* SnPbSeTe [#5]: r2SCAN meta-GGA mean interatomic distance between lead and its 6 nearest neighbouring atoms 3.193 Å, mean interatomic distance between tin and its 6 nearest neighbouring atoms 3.168 Å
* θ-MnN [#139], +2.4% (001) biaxial strain: DFT-LDA net spin moment 0.00 μB/atom
* Zr4N3 [I4/mmm]: DFT (PBEsol) (remark: without LO-TO splitting) highest Γ-point phonon frequency 573 cm⁻¹
* TaMo2 [#129]: DFT (PBEsol) enthalpy of formation -0.10 eV/atom
* MgGa2SnAs4 [I-42m]: DFT (PBEsol) electron band mass 0.03 m₀
* Cs2KCdF6 [C2/m]: r2SCAN meta-GGA (remark: doubtful; without LO-TO splitting) highest Γ-point phonon frequency 424 cm⁻¹
* NaBiTe2 [R-3m]: DFT (PBEsol) lowest zone-centre optic mode frequency (negative when imaginary) 72.95 cm⁻¹, mean electronic dielectric constant ε_∞ 13.97, mean long-wavelength refractive index 3.738
* ordered Sn0.5Ge0.25Si0.25 [#5]: DFT-LDA (remark: doubtful: the gap is so narrow that the bands may be crossed or inverted) calculated E_g^dir 0.346 eV
* La2PtGa [#38]: OFR2 calculated bandgap energy 0.00 eV
* In6GaSbAs6 [#160]: PET-OMAD-S (machine-learned potential) cell volume per atom 28.3 Å³ per atom
* B1 SrTe: HSE06 hybrid DFT calculated bandgap energy 2.48 eV; vs experimental value: smallest direct gap = 3.6 eV (optical spectroscopy)
* AgCu2VSe4 [P-42m]: DFT (PBEsol) bulk modulus B_0 35 GPa